Task: estimate the r2SCAN+rVV10 result for the (210) surface of cubic perovskite CsCaCl3 (space group Pm-3m).
Answer: specific surface energy 0.42 J m⁻²

Q: What does r²SCAN give for ZrTi3N4 (space group R-3m)?
A: The ω_log (r2SCAN) is 31.6 meV, the r2SCAN London penetration depth λL in the clean limit is 37 nm, the intrinsic coherence length ξ0 from r²SCAN is 43 nm, the Fermi-surface variation of the superconducting energy gap Δ calculated with r2SCAN is 33 % and the r2SCAN product λ⟨ω²⟩ of EPC constant and mean square phonon frequency is 1223 meV².

Task: estimate the r²SCAN result for the (01-12) C3Nb2Ti surface (space group P-3m1, No. 164).
Answer: specific surface energy 1.63 J m⁻²

Q: What does r²SCAN give for ZnWO4 (space group P2/c)?
A: The theoretical minimum direct energy gap is 3.34 eV.

Task: estimate the G0W0 from r2SCAN, before the exciton result for Zn4Si2O7(OH)2·H2O (space group Imm2).
Answer: theoretical G₀W₀ quasiparticle gap (excitonic effects neglected) 6.54 eV

Q: What does r2SCAN+rVV10 give for zinc-blende aluminum arsenide?
A: The calculated density is 3.72 g/cm3, the decomposition energy (negative if stable) is -608 meV atom⁻¹ and the cohesive energy is 4.01 eV/atom.
Measurements on AlAs (F-43m) find a density of 3.7 g/cm³ (zincblende, 298 K) and a cohesive energy of 3.82 eV per atom (with the zero-point energy taken out).

Q: What does r²SCAN give for Al16Rh7Zr6 (space group Fm-3m, No. 225)?
A: The formation energy per atom is -0.90 eV/atom.

Q: What does r²SCAN give for Fe4Si2Zr (space group Pnnm, No. 58)?
A: The volume per atom is 13.4 Å^3/atom.

Q: What does r²SCAN give for B2FeNb (space group Pnma, No. 62)?
A: The formation energy per atom is -0.60 eV/atom.

Q: What does r²SCAN give for BPSi2 (space group I212121, No. 24)?
A: The formation energy per atom is -0.10 eV/atom.

Task: estimate the HSEsol result for Rb2SiTe4 (space group P21/c, No. 14).
Answer: volume per atom 38.6 Å^3/atom

Task: estimate the PBEsol+DMFT at 600 K with a fixed double counting, paramagnetic result for Co2GeSc6 (space group Immm, No. 71).
Answer: DMFT gap in the paramagnetic phase 0.0 eV, DMFT mass enhancement 1/Z 1.05, linear specific-heat coefficient γ (DMFT, per f.u.) 10.9 mJ/(mol K²), maximum instantaneous local moment along a single axis (DMFT) 1.40 μ_B and largest long-lived local moment along one axis in paramagnetic DMFT 0.06 μ_B

Q: What does r²SCAN give for In3Sn (space group C2/m, No. 12)?
A: The calculated density is 7.23 g/cm3, the cohesive energy is 2.55 eV/atom and the density of states at the Fermi level is 0.45 per eV per atom.

Task: estimate the r²SCAN result for MgMnN2 (space group Pnma, No. 62).
Answer: net spin moment 0.00 μ_B/atom

Task: estimate the PBEsol+DMFT at 600 K with a fixed double counting, paramagnetic result for Ti2Zr (space group P6/mmm, No. 191).
Answer: DMFT gap in the paramagnetic phase 0.0 eV, DMFT mass enhancement 1/Z 1.20, linear specific-heat coefficient γ (DMFT, per f.u.) 9.4 mJ/(mol K²), maximum instantaneous local moment along a single axis (DMFT) 1.68 μ_B and largest long-lived local moment along one axis in paramagnetic DMFT 0.18 μ_B

Q: What does PBEsol+DMFT at 600 K with a fixed double counting give for Co3Ga2Zn (space group P6/mmm, No. 191)?
A: The share of the density of states projected onto magnetic ions at the poorer gap edge in dynamical mean-field theory (0 if there is no gap or a wide band sets it) is 0.00 %.

Task: estimate the r²SCAN result for Ge2Mn (space group I4/mcm, No. 140).
Answer: calculated density 7.29 g/cm3, decomposition energy (negative if stable) 172 meV atom⁻¹, cohesive energy 3.59 eV/atom and density of states at the Fermi level 0.46 per eV per atom

Q: What does r²SCAN give for ReO3-type scandium fluoride?
A: The calculated density is 2.59 g/cm3 and the cohesive energy is 5.92 eV/atom.
As measured, it has a density of 2.53 g/cm³ (293 K) and a cohesive energy of 5.86 eV per atom (heats of formation).

Task: estimate the r²SCAN result for Al2GeMgN4 (space group I-42m, No. 121).
Answer: formation energy per atom -1.15 eV/atom

Task: estimate the r²SCAN result for NiIrO4 (space group P2/c) (remark: with spin-orbit coupling).
Answer: decomposition energy (negative if stable) 55 meV atom⁻¹

Task: estimate the r2SCAN+U result for pyrochlore Mn2O7Sc2.
Answer: modulus of rigidity 132 GPa and E-modulus 332 GPa

Q: What does HSE06 give for LiNi2O4 (space group Imma, No. 74)?
A: The formation energy per atom is -1.24 eV/atom.

Q: What does r²SCAN give for CrCuSnTe4 (space group Imma, No. 74)?
A: The calculated density is 6.35 g/cm3, the decomposition energy (negative if stable) is 25 meV atom⁻¹, the cohesive energy is 3.09 eV/atom and the density of states at the Fermi level is 0.22 per eV per atom.

Q: What does r²SCAN give for AgCa2Ge2 (space group C2/m, No. 12)?
A: The modulus of rigidity is 37 GPa and the E-modulus is 92 GPa.